Simulation summary

formula & space group & system & theory & theoretical VBM–CBM gap [eV] & experimental value \\
\hline
AlBN2 & P3m1, no. 156 & - & GW (G0W0 from PBE) & 5.5 & - \\
boron nitride & P-6m2, no. 187 & - & HSE06@PBE & 5.7 & optical gap = 6.04 eV (deep-UV cryogenic micro-photoluminescence of the exciton) \\
zincblende beryllium selenide & F-43m, no. 216 & - & GW (G0W0 from PBEsol) & 3.6 & band gap = 4.0 eV \\
thallium pyrovanadate & P-3m1, no. 164 & under uniaxial strain of +2% in the [1-100] direction, other dimensions fixed & r²SCAN & 2.8 & - \\
Al3InN4 & Cm, no. 8 & uniaxial strain ∥ [010]: +3% & HSE06@PBE & 3.5 & - \\
SnMoS4 & P-6m2 & +4.5% uniaxial strain along [0001] & GW (G0W0 from PBE) & 0.5 & - \\
GeO4Si & Cmmm, no. 65 & uniaxial strain ∥ [100]: +1% & GW (G0W0 from PBE) & 5.5 & - \\
Al3InMg2O8 & Cm, no. 8 & under biaxial strain of -2.4% in the (100) plane & GGA-PBEsol & 3.2 & - \\
MoSSe & P3m1, no. 156 & - & DFT-LDA & 0.6 & MoSSe (P3m1): optical gap = 1.78 eV (film, 1 layer, 0 K, photoluminescence of the neutral exciton) \\
BiBr6Cs2Li & Fm-3m, no. 225 & uniaxial strain ∥ [111]: +1% & PBE+D3 & 2.8 & - \\
O6Si2Sn & C222, no. 21 & - & GLLB-SC & 6.4 & - \\
ScInGa2O6 & P-3m1 & -3% biaxial strain in the (10-10) plane & GGA-PBE & 2.3 & - \\
N6Nb5Zr & P-3m1, no. 164 & using the Hf5ZrN6 cell parameters & GGA-PBE & 0.0 & - \\
CuGe2O5Sn & P3m1, no. 156 & - & rev-vdW-DF2 & 0.0 & - \\
high quartz (silicon dioxide) & - & [0001]–[11-20] shear strain: +2.4% & HSE06@PBE & 7.4 & unstrained SiO2 (phase not stated): band gap = 9.0 eV (300 K) \\
ScTaFe3Pt3 & P-4m2 & +1% biaxial strain in the (001) plane & AM05 & 0.0 & - \\